| Crystal | Symmetry | Case | Functional | Calculated electronic band gap [eV] | experimental value |
|---|---|---|---|---|---|
| trigonal InGa7Te2Se6 | P3m1 | P = 4 GPa | HSE06+D3(BJ) | 0.54 | - |
| orthorhombic B4NP2As | Pmm2 | P = 1 GPa | HSE06+D3(BJ) | 0.00 | - |
| cubic RuCoPtAl | F-43m | - | HSE06 hybrid DFT | 0.00 | - |
| KIrSe2 | P-3m1 | - | HSE06 hybrid DFT | 1.99 | - |
| orthorhombic LaTa3O9 | Pnma | - | TASK | 3.83 | LaTa3O9 (perovskite): band gap 3.87 eV |
| orthorhombic CS2 | Cmce | P = 4 GPa | HSE06+D3(BJ) | 3.00 | - |
| rhombohedral Na2Li2SrP2 | R-3m | - | HSE06 hybrid DFT | 1.81 | - |
| trigonal Ru2Co5Ni3 | P3m1 | - | PBEsol+DMFT | 0.00 | - |
| urea phase IV (CH4N2O) | - | P = 0.5 GPa | HISS | 7.90 | - |
| cubic LuAg7O12 | Im-3 | - | HSE06 hybrid DFT | 0.00 | - |
| rhombohedral SnS2 | R-3m | biaxially strained by +1.5% in the (10-10) plane, cell otherwise fixed | HSE06+D3(BJ) | 2.20 | unstrained SnS2 (phase not stated): band gap 2.18 eV (bulk) |
| orthorhombic PtNi2Cu3 | Amm2 | - | r2SCAN meta-GGA | 0.00 | - |
| monoclinic K2PbSnGeS4 | Cm | - | HSE06 hybrid DFT | 1.43 | - |
| ZrPd5Ga | P4/mmm | -2% uniaxial strain along [001] | HSE06 hybrid DFT | 0.00 | - |
| orthorhombic Hf2Ir3Ni3 | Pmmm | -0.75% (010) biaxial strain | DFT-LDA | 0.00 | - |
| triclinic Au2Mo2O7 | P-1 | - | PBE0-1/3 | 3.28 | - |
| cubic Mo3W5 | Im-3m | - | r2SCAN meta-GGA | 0.00 | - |
| SnCd3STe3 | P3m1 | - | WC | 0.00 | - |
| monoclinic Mn3Fe9NiPd2 | Cm | at the lattice parameters of Mn3Fe9Co2Ni | HSE06 hybrid DFT | 0.00 | - |
| monoclinic C25H23NO | C2 | - | HSE06+D3(BJ) | 2.65 | - |
| trigonal MnN2S2 | P-3m1 | - | CAM-B3LYP | 3.09 | - |
| monoclinic FeSn | C2/m | spin polarisation off | BEEF-vdW | 0.00 | FeSn (P6/mmm): band gap 0 eV (metallic, no gap) |
| orthorhombic Sn2SeTe | Pmn2_1 | - | HSE06 hybrid DFT | 0.79 | - |
| monoclinic Y4Co2Sn5 | C2/m | biaxially strained by +1% in the (010) plane, cell otherwise fixed | HSE06 hybrid DFT | 0.00 | - |
| trigonal Cd2MgSSe2 | P-3m1 | - | HSE06 hybrid DFT | 1.28 | - |
| tetragonal Sb8O8Te3S | P4/mmm | - | HSE06 hybrid DFT | 0.00 | - |
| PbGeAs2 | I-42d | - | HSE06 hybrid DFT | 0.22 | - |
| orthorhombic Zr2S3Se | Fmm2 | P = 12 GPa | HSE06+D3(BJ) | 0.00 | - |
| MgV2O5 | Cmcm | +1.2% uniaxial strain along [001] | PBEsol+DMFT | 0.88 | - |
| triclinic C6H2B2Cl2O4 | P-1 | P = 2 GPa | B3LYP | 4.73 | - |
| monoclinic SnPt3S8 | C2/m | -2.4% (100) biaxial strain | TM | 1.05 | - |
| MgZnSSe | R3m | - | AM05 | 2.11 | - |